Computed values

DFT-PBEsol predicts that ZnMg5O6 (Cmmm) has a ΔHf of -2.59 eV atom⁻¹. DFT-r2SCAN gives Pb2KO6I (Fm-3m) an electron band mass of 0.41 mₑ. DFT-PBE predicts that CaIn2SbP (P63mc) has an a-axis lattice constant of 4.304 Å, a lattice parameter c of 18.21 Å, a density ρ of 4.803 g/cm3 and an avg. NN distance rNN of 2.827 Å. r2SCAN+rVV10 gives Al2In2PAs3 (R3m) a theoretical Eg (direct) of 1.355 eV. DFT-PBEsol predicts that BiPSe4 (Cmcm) has a ΔHf of -0.06 eV atom⁻¹. DFT-r2SCAN predicts that HgCd7S6Se2 (Cm) (remark: doubtful: it includes the strain energy of another functional's geometry) has a ΔHf of -0.73 eV atom⁻¹. DFT-PBEsol gives Pd3Fe (C2/m) a V/N of 14.0 Å³ per atom. rVV10 gives WMoSe4 (P3m1) a theoretical band gap of 0.00 eV. Measurements on Mo0.5W0.5Se2 (monolayer, P63/mmc) find an optical gap of 1.63 eV (monolayer, 12 K, photoluminescence).